We ran PBE on a neutral Pt vacancy in W2IrPt [Pmm2] (32-atom cell) and found that its density of states within about 0.4 eV of the Fermi energy is 0.633 states/eV per atom.
We ran PBE+D3(BJ) on the (112̄0) surface of rhombohedral Ga₂NAs [R3m] (7.2 Å thick) (remark: doubtful: it includes the strain energy of another functional's geometry) and found that its surface formation energy is 0.48 J/m2.
We ran r2SCAN+rVV10 on a nanosheet of rhombohedral SbScSe₂Te [R3m] (N = 3 layers) (remark: doubtful) and found that its electron work function is 3.77 eV.
We ran LDA on trigonal TiSSe [P3m1] and found that its density of states within about 0.2 eV of the Fermi energy is 0.269 states/eV per atom and its mean Fermi speed is 3.707 10⁵ m/s.
When the (111) surface of vacancy-ordered double perovskite rubidium hexachlorotitanate(IV) (5.9 Å thick) is calculated with LDA, the electron affinity (EA) is 4.76 eV.
We ran r2SCAN on β-trisilicon tetranitride (remark: doubtful: it includes the strain energy of another functional's geometry) and found that its formation energy is -1.32 eV/atom. In experiments on it, the formation enthalpy is -828 kJ/mol (powder, 298.15 K, fluorine combustion calorimetry).
We ran MACE-MPA-0 (machine-learned potential) on CoPtSi2 [Pmc21] and found that its VRH shear modulus G is 84.88 GPa, its VRH Young's modulus is 221.2 GPa, its Hill-averaged Poisson ratio is 0.303, its polycrystalline longitudinal elastic wave velocity vl is 5.598 km/s, its transverse sound velocity vt of the polycrystalline aggregate is 2.977 km/s and its Debye temperature from elastic wave velocities is 416.5 K.
When the (0001) surface of alpha-quartz silicon(IV) oxide (5.5 Å thick) is calculated with HSE06@PBE, the electron affinity (EA) is 4.48 eV. In the lab, SiO2 (phase not stated) shows an electron affinity of 0.9 eV.